First-principles data

layered Li2MnO3, +1.5% axial strain in the [100] direction; GGA-PBEsol (remark: not the ground state); mean atomic volume: 8.2 Å3/atom; vs expt.: unstrained Li2MnO3 (C2/m): volume = 8.24 Å³/atom (diffraction)
Sr2HfTiO6 (space group Amm2); GGA-PBEsol; mean atomic volume: 13.0 Å3/atom
Tl2Ga2Se3Te (space group P3m1); PET-OMAD-S+D3(BJ) (machine-learned potential); mean atomic volume: 26.8 Å3/atom
ordered Ge0.625Si0.375 (space group P3m1), -1.6% axial strain in the [11-20] direction; GGA-PBEsol; mean atomic volume: 21.6 Å3/atom
rhombohedral Ni3S2, (0001)-plane biaxial strain: +1.5%; MACE-MPA-0 (machine-learned potential); mean atomic volume: 13.7 Å3/atom; vs expt.: unstrained Ni3S2 (R32): volume = 13.60 Å³/atom (diffraction)
WC-type WN; r2SCAN meta-GGA; mean atomic volume: 10.2 Å3/atom; vs expt.: volume = 10.23 Å³/atom (diffraction)
Tl6NbAsSe8 (space group P-43m), (001)-plane biaxial strain: -3%; PET-OMAD-S (machine-learned potential); mean atomic volume: 27.8 Å3/atom
IrNiSi2 (space group Pmn21), (001)-plane biaxial strain: -1.5%; PET-OMAD-S (machine-learned potential); mean atomic volume: 12.9 Å3/atom
Al2CS (space group R3m), (0001)-plane biaxial strain: -1%; GGA-PBEsol; mean atomic volume: 15.1 Å3/atom
PdSb2S6 (space group C2/m); DFT-LDA; mean atomic volume: 20.5 Å3/atom
TiSi5C6 (space group P3m1); GFN1-xTB (tight binding); mean atomic volume: 11.3 Å3/atom
ZrTa3C4 (space group R-3m); GGA-PBEsol; mean atomic volume: 11.3 Å3/atom
karrooite (MgTi2O5) (space group Cmcm), at 9 GPa; GFN1-xTB (tight binding); mean atomic volume: 9.3 Å3/atom; vs expt.: MgTi2O5 (Cmcm) at ambient pressure: volume = 11.37 Å³/atom (diffraction)
Ga5N2As3 (space group C2); r2SCAN meta-GGA; mean atomic volume: 17.5 Å3/atom
MgZn5S6 (space group P3m1); PET-OMat-S (machine-learned potential); mean atomic volume: 20.7 Å3/atom
LaCo2Zn (space group P63/mmc); GGA-PBE; mean atomic volume: 16.5 Å3/atom